Calculations on In4BAs5 [R3m] (on the lattice of In4BSb5) with PBEsol yield a calculated band gap of 0.00 eV.
As measured, unstrained MgGa2Se4 (defect chalcopyrite-like, tetragonal, I-4) has a band gap of 2.96 eV (powder, 300 K, UV-Vis-NIR diffuse reflectance). Calculations on magnesium gallium selenide (MgGa2Se4) [Fd-3m] (on the lattice of MgSc2Se4) with SCAN yield a calculated band gap of 0.75 eV.
Calculations on SrNiSeO6 [P312] (on the lattice of SrNiTeO6) with LDA yield a calculated band gap of 0.95 eV.
With HSE06, we obtain for ordered In0.25Al0.75P0.75Sb0.25 [P3m1] a calculated band gap of 1.06 eV.
Calculations on TlSiP [R3m] with EV93 yield a calculated band gap of 0.17 eV.
With HSE06, we obtain for ordered Ca2SiSe3.5S0.5 [Pm] a calculated band gap of 3.38 eV.
Calculations on Y3LuGa4 intermetallic [Cm] with PBEsol yield a calculated band gap of 0.00 eV.
With HSE06, we obtain for K2ThSnSeS3 [Pm] a calculated band gap of 1.97 eV.
With HSE06, we obtain for thallium silver iridium chloride (Tl2AgIrCl6) [P-3m1] a calculated band gap of 3.29 eV.
With SCAN, we obtain for BAl3Sb4 [R3m] a calculated band gap of 0.00 eV.
Calculations on Rb4OBr2 [I4/mmm] with optB86b-vdW yield a calculated band gap of 0.51 eV.
Calculations on VFe3 intermetallic [Pm-3m] (+0.5% uniaxial strain along [111]) with r2SCAN-L (remark: doubtful) yield a calculated band gap of 0.00 eV.
With SCAN0, we obtain for LaInTe2 [R3m] (+2% uniaxial strain along [11-20]) a calculated band gap of 1.80 eV.
Calculations on γ-Ge3N4 [Fd-3m] with PBEsol yield a calculated band gap of 2.12 eV.
Experiment gives unstrained ZnO (zinc blende, F-43m) a band gap of 3.27 eV. Calculations on B3 ZnO (+2.4% uniaxial strain along [001]) with mBEEF yield a calculated band gap of 1.28 eV.
With r2SCAN+D3(BJ), we obtain for TiPtS2Se2 [P3m1] (-3% uniaxial strain along [1-100]) a calculated band gap of 0.00 eV.
Calculations on WPt2Ni intermetallic [I4/mmm] with TPSS yield a calculated band gap of 0.00 eV.
With PBEsol, we obtain for ordered Sn0.5Si0.5O2 [C2221] a calculated band gap of 3.02 eV.
Calculations on CaSb2HfO6 [R3] (on the lattice of CaSb2TiO6) with HSEsol yield a calculated band gap of 3.96 eV.
Calculations on ordered Cd0.5Zn0.5GeBi2 [I-4] (-4.5% biaxial strain in the (001) plane) with r2SCAN yield a calculated band gap of 0.00 eV.
Calculations on hafnium gallium carbide (Hf2GaC) [R-3m] (+1.5% uniaxial strain along [11-20]) with PBEsol yield a calculated band gap of 0.00 eV.
When unstrained HgO (Pnma) is measured, the band gap is 2.2 eV. With HSE06+D3, we obtain for hexagonal HgO (+2.4% uniaxial strain along [0001], other dimensions held) (remark: doubtful: two programs disagree under rVV10) a calculated band gap of 2.75 eV.
With TM, we obtain for In3P2Bi [I-4m2] (on the lattice of In3P2Sb) a calculated band gap of 0.00 eV.
With DD-RSH-CAM+SOC, we obtain for lanthanum lutetium bismuth oxide (La3Lu3Bi2O6) [Cm] a calculated band gap of 0.56 eV.
With HSE06, we obtain for lithium cadmium tin bromide (Li2CdSnBr6) [R3] a calculated band gap of 3.30 eV.
With HSE06, we obtain for SrPtAl3 [I4mm] a calculated band gap of 0.00 eV.
Calculations on Ga2AlPSb2 [I-4m2] with r2SCAN0 yield a calculated band gap of 2.02 eV.
Calculations on Mg4ZnS2TeSe2 [Cm] with DD-r2SCANH yield a calculated band gap of 3.40 eV.
Calculations on Zn3PI3 [Pm] (-3.6% uniaxial strain along [100], other dimensions held) with r2SCAN yield a calculated band gap of 2.52 eV.
Calculations on La2NiGa [Amm2] with HSE06 yield a calculated band gap of 0.00 eV.
Calculations on MoNbRuCu intermetallic [P2/m] with WC yield a calculated band gap of 0.00 eV.
Calculations on Al3PAs2 [P63mc] with AK13 yield a calculated band gap of 2.82 eV.